* Al₃Mo₂ (C2/m, monoclinic): SevenNet-l3i5 (machine-learned potential) (remark: doubtful: it relaxed to a cell whose proportions differ from the given one's by over 8%; without LO-TO splitting) ω_max(Γ) 309 cm-1
* 8H-SiC: DFT-r2SCAN (remark: without LO-TO splitting) ω_max(Γ) 964 cm-1; vs observed: SiC (3-layer polytype, F-43m): highest zone-centre phonon = 795 cm⁻¹ (Raman)
* HfPtSi (Pnma): DFT-PBEsol (remark: without LO-TO splitting) ω_max(Γ) 400 cm-1
* ZnBe₃Se₄ (P-43m, cubic), at 5 GPa: PET-OMat-S (machine-learned potential) (remark: without LO-TO splitting) ω_max(Γ) 580 cm-1
* Ni₂CuTa₄ (Cmmm, orthorhombic): DFT-HSE06 (remark: without LO-TO splitting) ω_max(Γ) 315 cm-1
* ZrLiSe₂ (P-3m1, trigonal), +1.5% uniaxial strain along [0001]: DFT-HSE06 (remark: without LO-TO splitting) ω_max(Γ) 310 cm-1
* Zn₂Mg₃O₅ (C2/m, monoclinic): rigid-ion Morse (force field) (remark: without LO-TO splitting) ω_max(Γ) 665 cm-1
* YZn₂Sr (Fm-3m, cubic): DFT-HSE06 (remark: without LO-TO splitting) ω_max(Γ) 145 cm-1